Computed values

Calculations on Sn2CSe6 (C222) (at a pressure of 1.5 GPa) with GGA-PBEsol yield a V/N of 31.1 Å³/atom.
Calculations on orthorhombic TiBaO3 (-1.5% isotropic strain within the (010) plane) with MACE-MPA-0 (machine-learned potential) yield a V/N of 13.2 Å³/atom. In experiments on unstrained TiBaO3 (Amm2), the volume is 12.87 Å³/atom (diffraction).
Calculations on NiCo3Fe4 (P4/mmm) with AM05 yield a V/N of 11.0 Å³/atom.
Calculations on dolomite-type SrB2SnO6 (R-3) (+2% biaxial strain in the (0001) plane) with GGA-PBE yield a V/N of 12.5 Å³/atom. In experiments on unstrained SrB2SnO6 (R-3), the volume is 11.82 Å³/atom (diffraction).